Calculated properties

Formula & Symmetry & Case & Theory & Remark & Result & observed \\
\hline
ZrNi4Zn & No. 216 & +1.6% uniaxial strain along [001] & PBEsol & - & volume per atom 12 Å3/atom & - \\
BN & P-6m2 & +4.5% biaxial strain in the (0001) plane & vdW-DF & doubtful & m_e* 1.22 m_0 & - \\
Mn2PCl & P-6m2 & - & LDA & - & total magnetic moment per atom 0.0 μB/atom & - \\
WMoN2 & No. 187 & +3.6% shear strain between [11-20] and [0001] & PET-MAD-S 1.6 (machine-learned potential) & - & energy relative to the unstrained structure 9.947 meV/atom; shearing stress 8.891 GPa & - \\
MgCoGe2O6 & No. 15 & - & PBE+U & - & E_f -2.2 eV per atom & - \\
CdHgIn2Al2O8 & No. 6 & - & AM05 & - & volume per atom 13 Å3/atom & - \\
Al3In2N5 & No. 166 & - & PBE & - & volume per atom 10 Å3/atom & - \\
GaSb11 & No. 8 & - & r2SCAN & - & calculated VBM–CBM gap 0.0 eV & - \\
pyrite iron disulfide & No. 205 & - & HSE06 & - & calculated minimum direct band gap 1.904 eV & - \\
PbCd4Se5 & No. 44 & +1.5% biaxial strain in the (010) plane & PET-OMAD-S (machine-learned potential) & - & energy relative to the unstrained structure 1.882 meV/atom; average in-plane stress (tensile positive) 0.716 GPa & - \\
ScInAlN3 & No. 156 & - & PBEsol & - & static dielectric constant ε_0 34 & - \\
HfGe & No. 216 & - & PBE & - & mean nearest-neighbour distance 2.646 angstrom; cell parameter a 6.110 angstrom; average distance from the Hf site to its 4 nearest neighbors 2.646 angstrom & - \\
InGa2P3 & No. 156 & - & r²SCAN0 & - & calculated VBM–CBM gap 2.9 eV & - \\
Ag2CeAs2 & No. 164 & -0.5% biaxial strain in the (10-10) plane & PET-OMat-S+D3(BJ) (machine-learned potential) & without LO-TO splitting & highest phonon wavenumber at q = 0 (without LO–TO splitting) 191 cm-1 & - \\
hafnium oxide (HfO2) & No. 137 & -1.6% biaxial strain in the (001) plane & PBE0@PBE & - & calculated minimum direct band gap 7.328 eV & unstrained HfO2 (monoclinic, P21/c): smallest direct gap 5.61 eV (powder, 300 K, diffuse reflectance) \\
wurtzite gallium arsenide & No. 186 & - & LDA & without LO-TO splitting & highest phonon wavenumber at q = 0 (without LO–TO splitting) 270 cm-1 & GaAs (P63mc): highest zone-centre phonon 267 cm⁻¹ (nanostructure, Raman scattering at room temperature) \\
ZnAl2SiO6 & P-3m1 & at 1.5 GPa & PBE+D3(BJ) & - & ΔV/V -2.153 % & - \\
Cs2CuBiBr6 & No. 123 & - & PET-OMAD-S (machine-learned potential) & - & E_f -1.1 eV per atom & - \\
BaPbTi2O6 & I4mm & -1% biaxial strain in the (110) plane & PBE & - & calculated minimum direct band gap 2.132 eV & - \\
InGa3Te4 & No. 156 & - & r²SCAN+D4 & - & volume per atom 32 Å3/atom & - \\
Ti3CN2 & No. 63 & - & GFN1-xTB (tight binding) & - & aggregate shear-wave velocity V_S 4.709 km s⁻¹; Θ_D (elastic) 740.4 K & - \\
iron(II) sulfide (FeS) & - & isolated sheet, on the lattice of FeSe & PBEsol & doubtful; without LO-TO splitting & highest phonon wavenumber at q = 0 (without LO–TO splitting) 408 cm-1 & - \\
Cs2AuAsCl6 & No. 225 & - & PBEsol & - & cell parameter a 10.29 angstrom; mass per unit volume 4.571 g/cm³; mean nearest-neighbour distance 2.746 angstrom & - \\
Zr2Ti3N5 & No. 166 & at 6 GPa & revPBE & - & calculated VBM–CBM gap 0.0 eV & - \\
hexagonal FeTe & P63/mmc & - & SCAN & - & total magnetic moment per atom 1.0 μB/atom & - \\
Cr3MnTe4 & P2/m & - & PBEsol & - & b lattice parameter 4.074 angstrom; c-axis length 7.068 angstrom; mass per unit volume 7.015 g/cm³; mean nearest-neighbour distance 2.772 angstrom; interaxial angle β in the conventional cell 90.01 ° & - \\
Nb2CN & No. 47 & Pmmm order & PBEsol & doubtful & DOS within ~0.4 eV of E_F 0.445 states/eV per atom & - \\
InAlPAs & Pmm2 & -2% uniaxial strain along [100] & MS2 & - & m_e* 0.30 m_0 & - \\
AsTaO2Se2 & No. 65 & - & r2SCAN & doubtful: it includes the strain energy of another functional's geometry & E_f -1.1 eV per atom & - \\
NaCuLu2O4 & No. 119 & - & PBEsol & - & C44 56.08 GPa & - \\
kalsilite KAlSiO4 & No. 159 & - & PET-OMat-S (machine-learned potential) & - & volume per atom 15 Å3/atom & volume 14.32 Å³/atom (diffraction) \\
Zr3HfO8 & No. 121 & - & PBEsol & - & energy relative to the ordered P-4m2 structure -0.143 meV/atom & - \\